First-principles data

Cu2CdGeTe4 [I-42m], +1.5% shear strain between [110] and [001] | rSCAN (remark: doubtful: the gap is so narrow that the bands may be crossed or inverted) | theoretical E$_{gap}$: 0.1 eV
Hf$_{2}$SnSSe$_{5}$ [P3m1], +1% biaxial strain in the (0001) plane | r2SCAN0 | theoretical E$_{gap}$: 2.1 eV
CCl$_{3}$F$_{3}$Si [C2/m], +1.6% uniaxial strain along [100] | rVV10 | theoretical E$_{gap}$: 5.8 eV
tetragonal magnesium fluoride, +2% biaxial strain in the (110) plane | DD-r2SCANH | theoretical E$_{gap}$: 13.4 eV; vs experiment: unstrained MgF2 (P42/mnm): band gap = 12.4 eV (reflectance)
Li2Cu2CrTe4 [C2/m] | HSE06 | theoretical E$_{gap}$: 0.0 eV
Cu$_{2}$HgGeS$_{4}$ [Fmm2] | CAM-B3LYP | theoretical E$_{gap}$: 3.7 eV; vs experiment: Cu2HgGeS4 (high-temperature orthorhombic, Pmn21): band gap = 1.6 eV
WMoRuNi [Pmm2] | LAK | theoretical E$_{gap}$: 0.0 eV
TiMn$_{4}$Al [F-43m], -4.5% biaxial strain in the (111) plane, other dimensions held | r2SCAN | theoretical E$_{gap}$: 0.0 eV
Pd$_{2}$CoNiSb$_{8}$ [P-1], +1.5% biaxial strain in the (001) plane | LDA | theoretical E$_{gap}$: 0.0 eV
In3Ga3PSb5 [Pmm2], -2.4% biaxial strain in the (001) plane | LDA | theoretical E$_{gap}$: 0.0 eV
Mg$_{2}$Ga$_{2}$S$_{2}$Se$_{3}$ [P-3m1] | HSE12 | theoretical E$_{gap}$: 2.0 eV
IrPd3Ni [Cm] | r2SCAN | theoretical E$_{gap}$: 0.0 eV